Calculated properties

compound & space group & system & experimental value & method & volume [Å³ per atom] \\
\hline
SmBe2ScS5 & Pnma, No. 62 & - & - & r2SCAN+rVV10 & 18.2 \\
CrN & P-6m2, No. 187 & without spin polarization & CrN (Fm-3m): volume 8.92 Å³/atom (diffraction) & r2SCAN meta-GGA & 7.9 \\
Th3Se2S & Immm, No. 71 & - & - & r2SCAN meta-GGA & 25.3 \\
Fe3InO6 & Cm, No. 8 & - & - & r2SCAN+U & 11.2 \\
Ca8La4Ni3Ti6N18 & C2/m & - & - & r2SCAN meta-GGA & 14.7 \\
LiCu3Mn5O12 & P2/m, No. 10 & - & - & r2SCAN+U & 10.7 \\
Hf2TiN4 & Pnma, No. 62 & - & - & r2SCAN meta-GGA & 12.3 \\
Bi2IrO7 & Cmmm, No. 65 & - & - & r2SCAN+rVV10 & 14.6 \\
Mg5Se3 & P-3m1, No. 164 & - & - & r2SCAN+rVV10 & 24.4 \\
calcite-type SrCO3 & R-3c, No. 167 & - & SrCO3 (Pnma): volume 12.95 Å³/atom (diffraction) & r2SCAN+U & 14.4 \\
Ni2TiTe3 & P21/m, No. 11 & - & - & r2SCAN+rVV10 & 22.6 \\
Pb2Ni2O7 & Fd-3m, No. 227 & without spin polarization & - & r2SCAN meta-GGA & 11.0 \\
Rb3Na2SiP3 & Cmce, No. 64 & - & - & LAK & 27.2 \\
MnFeSbO6 & P21/c, No. 14 & - & - & r2SCAN+U & 10.6 \\
W5RuCd & P4/nmm, No. 129 & - & - & r2SCAN meta-GGA & 16.2 \\
ScGa2N3 & Pnma & - & - & r2SCAN meta-GGA & 11.6 \\